- rhombohedral CdMgO6Sn2 (space group #146): LDA theoretical energy band gap 1.83 eV
- WMoSe4 (space group Pmmn), -3% uniaxial strain along [001]: PBE0 theoretical energy band gap 2.01 eV [experiment: Mo0.5W0.5Se2 (monolayer, P63/mmc): optical gap 1.57 eV (monolayer, 300 K, photoluminescence)]
- rhombohedral S8Sn3Ti (space group #166), biaxial ε_∥ = +1.5%, (0001) plane: PBEsol theoretical energy band gap 0.45 eV
- Sn2GeSiO8 (space group C2/m): HSE06@PBE theoretical energy band gap 2.89 eV
- Mg2SnS4 (space group Pnma), +2.4% uniaxial strain along [010], other dimensions held: HSE06@PBE theoretical energy band gap 3.05 eV [experiment: unstrained Mg2SnS4 (orthorhombic, Pnma): band gap 2.05 eV (approximate)]
- trigonal AlBN2 (space group #156), [11-20] axis strained uniaxially by -2%: HSEsol theoretical energy band gap 5.20 eV
- orthorhombic O6PbSnZr2 (space group #25): WC theoretical energy band gap 1.58 eV
- HfZrGe2O8 (space group I-4), at 2.5 GPa: PBE0@PBE theoretical energy band gap 6.62 eV
- GeTiO3 (space group P4mm): GW (G0W0 from PBE) theoretical energy band gap 3.00 eV
- tetragonal Br2HNaSn (space group #123): LDA theoretical energy band gap 0.00 eV
- hexagonal SSeW (space group #187), (0001) biaxial strain, ε_∥ = -2.4%, ε_⊥ = 0: GFN1-xTB (tight binding) theoretical energy band gap 0.93 eV [experiment: SSeW (P3m1): optical gap 1.89 eV (film, 1 layer, 4 K, reflectance contrast and photoluminescence)]
- Rb2AgInCl6 double perovskite (space group Fm-3m), -1.5% biaxial strain in the (001) plane, other dimensions held: HSE06@PBE theoretical energy band gap 2.25 eV
- orthorhombic Al3Ga3NP5 (space group #25): HSE06@PBE theoretical energy band gap 1.87 eV
- cubic Cl3La (space group #225): HSE06 theoretical energy band gap 3.81 eV [experiment: Cl3La (P63/m): band gap 7.0 eV]
- tetragonal BiCa2NbO6 (space group #123): MS2 theoretical energy band gap 0.00 eV
- In2Al2S5O (space group C2), -1% uniaxial strain along [100]: PBE theoretical energy band gap 0.76 eV
- monoclinic GeO3Pb (space group #8): LAK theoretical energy band gap 0.43 eV [experiment: GeO3Pb (phase not stated): optical gap 3.94 eV (powder, nanostructure, flower-like microstructures of nanorods 100-300 nm wide, optical absorption edge)]
- trigonal Cd2MgTe4Zn (space group #156): HSE06@PBE theoretical energy band gap 1.83 eV
- monoclinic AlGa6InN8 (space group #8), [100] axis strained uniaxially by +1.5%: HSE06@PBE theoretical energy band gap 2.63 eV
- monoclinic SSe2Sn4Te (space group #6), lattice fixed to that of Ge4SSe2Te: HSE06 theoretical energy band gap 0.00 eV
- hexagonal GeSb4Te7 (space group P-3m1), -1.2% biaxial strain in the (0001) plane: rVV10 theoretical energy band gap 0.19 eV [experiment: GeSb4Te7 (amorphous): optical gap 0.5 eV (film, optical transmission)]
- orthorhombic As2MgO6 (space group #65): PBE0@PBE theoretical energy band gap 2.68 eV
- tetragonal HfO4Ti (space group #119), (001) biaxial strain, ε_∥ = +2%, ε_⊥ = 0: PBEsol theoretical energy band gap 2.14 eV [experiment: HfO4Ti (orthorhombic, Pbcn): optical gap 3.42 eV (film, annealed, indirect allowed transition, XPS Hf:Ti 0.38:0.62, optical absorption)]
- trigonal Ge2SbScTe5 (space group #156): rev-vdW-DF2 theoretical energy band gap 0.41 eV
- CaBaHfZrO6 (space group Pm), +3% uniaxial strain along [100]: PBE theoretical energy band gap 3.66 eV
- hexagonal MoSeTe (space group #187): r2SCAN theoretical energy band gap 0.54 eV
- monoclinic AlGa2N3 (space group #9), [100] axis strained uniaxially by -1.5%: GW (G0W0 from PBE) theoretical energy band gap 3.82 eV [experiment: AlGa2N3 (alloy, P63mc): band gap 4.09 eV (film, photoluminescence peak)]
- hexagonal GaN: GW (G0W0 from PBE) theoretical energy band gap 2.92 eV [experiment: band gap 3.4 eV (bulk)]
- orthorhombic AsGaNi2 (space group #26), sheared by +4.5% between the [010] and [001] axes: LAK theoretical energy band gap 0.00 eV
- monoclinic CdS7V2Zn (space group #5): PBE theoretical energy band gap 0.44 eV
- CdI2-type S2Si: PBE+D3(BJ) theoretical energy band gap 1.32 eV
- GaIn2Sb3 (space group Cmcm): HSE06 theoretical energy band gap 0.00 eV